DFT results

EuKS2 (R-3m, rhombohedral)
functional: PBE
V/N: 27.7 Å³ per atom
experiment: volume 26.45 Å³/atom (302 K, diffraction)

RuLuB2 (Pnma, orthorhombic)
functional: r²SCAN
V/N: 11.9 Å³ per atom
experiment: volume 11.93 Å³/atom (diffraction)

TlRuP2O8 (R-3, rhombohedral)
functional: r²SCAN
V/N: 14.2 Å³ per atom

Bi2PbO4 (C2/m, monoclinic)
functional: r2SCAN+rVV10
V/N: 18.1 Å³ per atom

TlAgS (P213)
functional: r2SCAN+rVV10
V/N: 24.6 Å³ per atom

Ar2NaSbF6 (Fm-3m, cubic)
functional: r²SCAN
V/N: 16.8 Å³ per atom

InPb2F7 (Cm, monoclinic)
functional: r2SCAN+rVV10
V/N: 14.8 Å³ per atom

Eu2NaCl6 (P-3, trigonal)
functional: r²SCAN
V/N: 23.6 Å³ per atom

Cr3GeN (P-421m, tetragonal)
functional: PBE
V/N: 11.3 Å³ per atom
experiment: volume 11.59 Å³/atom (diffraction)

HfRu5B (P2/m), no spin
functional: r²SCAN
V/N: 13.4 Å³ per atom

tungsten diselenide (WSe2) (C2/m, monoclinic)
functional: r2SCAN+rVV10
V/N: 21.3 Å³ per atom
experiment: WSe2 (P63/mmc): volume 20.15 Å³/atom (diffraction)

orthorhombic CoLa2O4
functional: r²SCAN
V/N: 13.8 Å³ per atom
experiment: volume 13.50 Å³/atom (diffraction)

Cd4CsAs3 (R-3m, rhombohedral)
functional: HSE06
V/N: 28.5 Å³ per atom
experiment: Cd4CsAs3 (P4/mmm): volume 27.29 Å³/atom (200 K, diffraction)

BaPd(IO3)4 (P1)
functional: r²SCAN
V/N: 16.9 Å³ per atom
experiment: volume 16.60 Å³/atom (293 K, diffraction)

ZrFeI (P-3m1, trigonal), non-spin-polarized
functional: r2SCAN+rVV10
V/N: 23.2 Å³ per atom

Au2MnGd (R-3m, rhombohedral)
functional: r²SCAN
V/N: 21.0 Å³ per atom

Rb2GeO3 (P-1, triclinic)
functional: r2SCAN+U
V/N: 19.0 Å³ per atom
experiment: Rb2GeO3 (P21/c): volume 19.72 Å³/atom (diffraction)

calcium iodate (Ca(IO3)2) (C2/c, monoclinic)
functional: r²SCAN
V/N: 16.2 Å³ per atom
experiment: Ca(IO3)2 (P21/c): volume 15.66 Å³/atom (diffraction)

Ge2W5As2Te10 (P3m1, trigonal)
functional: r2SCAN+rVV10
V/N: 25.4 Å³ per atom

Li2ZnH4 (Fd-3m)
functional: PBE
V/N: 8.7 Å³ per atom

Rh2Os5Ta9 (I4/mmm, tetragonal)
functional: PBE
V/N: 16.4 Å³ per atom

Lu2Mg2Co15 (P-3m1)
functional: r²SCAN
V/N: 13.2 Å³ per atom

KSbS2 (Fdd2, orthorhombic)
functional: HSE06+D3
V/N: 25.7 Å³ per atom

CuScS2 (P3m1)
functional: PBE
V/N: 18.4 Å³ per atom
experiment: volume 18.40 Å³/atom (diffraction)

Al2SiO2N2 (P21/m, monoclinic)
functional: PBE
V/N: 11.3 Å³ per atom

magnesium pyrosulfate (MgS2O7) (P21/c, monoclinic)
functional: r²SCAN
V/N: 12.9 Å³ per atom

SbO2F (P21/c, monoclinic)
functional: r2SCAN+rVV10
V/N: 12.1 Å³ per atom

B7Se2 (C2, monoclinic)
functional: r2SCAN+rVV10
V/N: 11.0 Å³ per atom

AgInSiTe4 (I-4)
functional: r²SCAN
V/N: 34.1 Å³ per atom

BaPdSn (P4/nmm)
functional: r²SCAN
V/N: 30.1 Å³ per atom

KAs2Te (Pnma, orthorhombic), non-spin-polarized
functional: r2SCAN+rVV10
V/N: 32.3 Å³ per atom

ordered Sn0.125Si0.875 (I-42m, tetragonal)
functional: PBE
V/N: 22.1 Å³ per atom